Computed values

NbMoSiC₃ [P3m1, #156], 14% unlike-species pairs, P3m1 ordering by r2SCAN -> mean atomic volume 12.5 Å3/atom
CoCu₁₁ [C2/m, #12] by PET-OMat-S (machine-learned potential) -> mean atomic volume 11.7 Å3/atom
ReAgF₆ [R3̄, #148] by SevenNet-l3i5 (machine-learned potential) -> mean atomic volume 17.5 Å3/atom
Nb₃Se₄ [P6₃/m, #176] by r²SCAN+SOC -> mean atomic volume 22.0 Å3/atom; vs expt.: volume = 21.48 Å³/atom (diffraction)
La₄Ge₂SSe [Imma, #74], 46% unlike-species pairs, Imma ordering by PBEsol -> mean atomic volume 27.9 Å3/atom
PbSO₃ [P2₁/m, #11] by r2SCAN -> mean atomic volume 14.7 Å3/atom; vs expt.: volume = 14.77 Å³/atom (diffraction)
Na₂IrBr₅ [P4/mmm, #123] by MACE-MPA-0 (machine-learned potential) -> mean atomic volume 32.4 Å3/atom
ferroelectric LiTaO₃, -1% strain applied along the [11̄00] axis by r2SCAN -> mean atomic volume 10.5 Å3/atom; vs expt.: unstrained LiTaO3 (R3c): volume = 10.56 Å³/atom (diffraction)
InGaTa₂O₈ [Cm, #8] by HSE06 -> mean atomic volume 13.4 Å3/atom
CaAgSb [Pnma, #62], +1.5% isotropic strain within the (001) plane by r²SCAN+D4+SOC -> mean atomic volume 25.0 Å3/atom; vs expt.: unstrained CaAgSb (Pnma): volume = 24.75 Å³/atom (diffraction)
Cd₈GaSi [P1, #1] by HSE06 -> mean atomic volume 22.0 Å3/atom
VPt₃S₈ [C2/m, #12] by r²SCAN+rVV10 -> mean atomic volume 18.4 Å3/atom
KNiO₆I [P312, #149] by LC-ωPBE -> mean atomic volume 14.2 Å3/atom
CsGaO₂ [Fd3̄m, #227] by LDA -> mean atomic volume 18.2 Å3/atom
AuCoS₂ [P2/c, #13] by vdW-DF3-opt1 -> mean atomic volume 16.3 Å3/atom
21H-SiC [P3m1, #156], -2% isotropic strain within the (0001) plane by HSE06 -> mean atomic volume 9.9 Å3/atom; vs expt.: unstrained SiC (R3m): volume = 10.33 Å³/atom (diffraction)